{"compound": "bismuth trisulfide (Bi2S3)", "space_group": "R-3m", "measured": "Bi2S3 (Pnma): bulk modulus = 38.9 GPa (powder, pressure-volume equation of state)", "method": "DFT (LDA)", "bulk modulus [GPa]": 48}
{"compound": "wurtzite GaP", "space_group": "P63mc", "measured": "GaP (F-43m): bulk modulus = 91.43 GPa", "method": "DFT-r2SCAN", "bulk modulus [GPa]": 90}
{"compound": "SnCSi6", "space_group": "R3m", "method": "DFT (LDA)", "bulk modulus [GPa]": 103}
{"compound": "In4Sb3P", "space_group": "P-43m", "method": "PET-OMAD-S (machine-learned potential)", "bulk modulus [GPa]": 47}
{"compound": "TaNbC2", "space_group": "P-3m1", "method": "MACE-MPA-0 (machine-learned potential)", "bulk modulus [GPa]": 358}
{"compound": "Hf3Cr2N5", "space_group": "R-3m", "method": "MACE-MPA-0 (machine-learned potential)", "bulk modulus [GPa]": 237}
{"compound": "Mg5SSe4", "space_group": "I-4m2", "method": "PET-OMAD-S (machine-learned potential)", "bulk modulus [GPa]": 47}
{"compound": "NbCo2", "space_group": "Fd-3m", "method": "DFT-PBEsol", "bulk modulus [GPa]": 261}
{"compound": "Ga6AlSb7", "space_group": "Imm2", "method": "MACE-MPA-0 (machine-learned potential)", "bulk modulus [GPa]": 50}
{"compound": "Mo2SSe3", "space_group": "P-3m1", "method": "PBE+D3(BJ)", "bulk modulus [GPa]": 57}
{"compound": "BaSrPt2As2", "space_group": "P-3m1", "method": "PET-OMAD-S (machine-learned potential)", "bulk modulus [GPa]": 72}
{"compound": "elemental iron (Fe)", "space_group": "Fm-3m", "measured": "Fe (Im-3m): bulk modulus = 160 GPa (approximate value)", "method": "DFT-PBE", "bulk modulus [GPa]": 215}